r²SCAN run on PdNiSi2 (space group P21/m) finished: ΔEf = -0.5 eV atom⁻¹
MACE-MPA-0 (machine-learned potential) run on SnZrSrBaO6 (space group #47) finished: ΔEf = -2.9 eV atom⁻¹
PET-OMat-S+D3(BJ) (machine-learned potential) run on Al2Ga2InP5 (space group #160) finished: ΔEf = -0.4 eV atom⁻¹
PET-OMat-S+D3(BJ) (machine-learned potential) run on rhombohedral bismuth triselenide finished: ΔEf = -0.4 eV atom⁻¹ [measured: formation enthalpy -33.9 kcal/mol (298 K, vapour pressure)]
PET-OMAD-S+D3(BJ) (machine-learned potential) run on AgCs5SeS2 (space group #8) finished: ΔEf = -0.9 eV atom⁻¹
GGA-PBEsol run on Zr2Hf5N7 (space group #166) finished: ΔEf = -2.0 eV atom⁻¹
revPBE run on gallium(III) arsenide (remark: doubtful: it includes the strain energy of another functional's geometry) finished: ΔEf = -0.4 eV atom⁻¹ [measured: formation enthalpy -17 kcal/mol (298 K)]
GGA-PBEsol run on Sn2Mn3V3 (space group #187) finished: ΔEf = 0.0 eV atom⁻¹
PET-OMAD-S (machine-learned potential) run on Mo3VS8 (space group Pmm2) (remark: doubtful: it includes the strain energy of another functional's geometry) finished: ΔEf = -1.0 eV atom⁻¹
GGA-PBE run on Nb2CN (space group P3m1) finished: ΔEf = -0.4 eV atom⁻¹
SevenNet-l3i5 (machine-learned potential) run on MnZnTe2 (space group #149) (remark: not the ground state) finished: ΔEf = -0.1 eV atom⁻¹
GGA-PBE run on gallium(II) telluride, two-dimensional crystal finished: ΔEf = -0.4 eV atom⁻¹
PBE+D3(BJ) run on alpha-caesium lead iodide (space group #221) finished: ΔEf = -1.3 eV atom⁻¹ [measured: CsPbI3 (Pnma): formation enthalpy -538.9 kJ/mol, or -1.117 eV/atom (solution calorimetry in DMSO)]
r²SCAN run on Ce2NAs (space group #166) finished: ΔEf = -1.5 eV atom⁻¹
GGA-PBE run on scandium(III) oxide (space group #167) finished: ΔEf = -3.5 eV atom⁻¹ [measured: Sc2O3 (cubic, Ia-3): formation enthalpy -3.957 eV/atom]
optB86b-vdW run on CdZnMg2Cl8 (space group #2) (remark: doubtful: it includes the strain energy of another functional's geometry) finished: ΔEf = -1.7 eV atom⁻¹
PBE+D3(BJ) run on Al3In2As5 (space group #160) (remark: doubtful: it includes the strain energy of another functional's geometry) finished: ΔEf = -0.3 eV atom⁻¹
GGA-PBEsol run on CdIrTh (space group #189) finished: ΔEf = -0.6 eV atom⁻¹
SevenNet-l3i5 (machine-learned potential) run on GaIn2AlO6 (space group #146) finished: ΔEf = -1.9 eV atom⁻¹
SCAN run on Ga2In5Al3As10 (space group #6) (remark: doubtful: it includes the strain energy of another functional's geometry) finished: ΔEf = -0.4 eV atom⁻¹
DFT-LDA run on 2H-molybdenum(IV) telluride (space group #194), two-dimensional crystal, 1-layer-thick film finished: ΔEf = -0.2 eV atom⁻¹
SevenNet-0 (machine-learned potential) run on Ti2FeCo2Ga (space group Cmcm) finished: ΔEf = -0.4 eV atom⁻¹
PET-OMat-S+D3(BJ) (machine-learned potential) run on InSb3Se3Te3 (space group #6), two-dimensional crystal, 1-layer-thick film finished: ΔEf = -0.2 eV atom⁻¹
DFT-LDA run on Mo3S5Se (space group #8), two-dimensional crystal, 1-layer-thick film (remark: doubtful: it includes the strain energy of another functional's geometry) finished: ΔEf = -1.0 eV atom⁻¹
DFT-LDA run on Zn2MgAs2P4 (space group #111) finished: ΔEf = 0.0 eV atom⁻¹
r²SCAN run on YKF2I2 (space group #160), two-dimensional crystal, 1-layer-thick film (remark: doubtful: it includes the strain energy of another functional's geometry) finished: ΔEf = -2.6 eV atom⁻¹
GGA-PBEsol run on Mg3RuC4 (space group Immm) finished: ΔEf = 0.2 eV atom⁻¹
PBEsol+D3(BJ) run on Al2TeSe (space group #160) (remark: doubtful: it includes the strain energy of another functional's geometry) finished: ΔEf = -0.4 eV atom⁻¹
MACE-MPA-0 (machine-learned potential) run on T′-phase neodymium copper oxide finished: ΔEf = -2.7 eV atom⁻¹
RPBE run on TiSiC2 (space group #186) (remark: doubtful: it includes the strain energy of another functional's geometry) finished: ΔEf = -0.1 eV atom⁻¹
rVV10 run on B20 CoSi (space group P213) (remark: doubtful: it includes the strain energy of another functional's geometry) finished: ΔEf = -0.5 eV atom⁻¹ [measured: formation enthalpy -100.3 kJ/mol]
GGA-PBE run on BST 50/50 (space group #44) finished: ΔEf = -3.1 eV atom⁻¹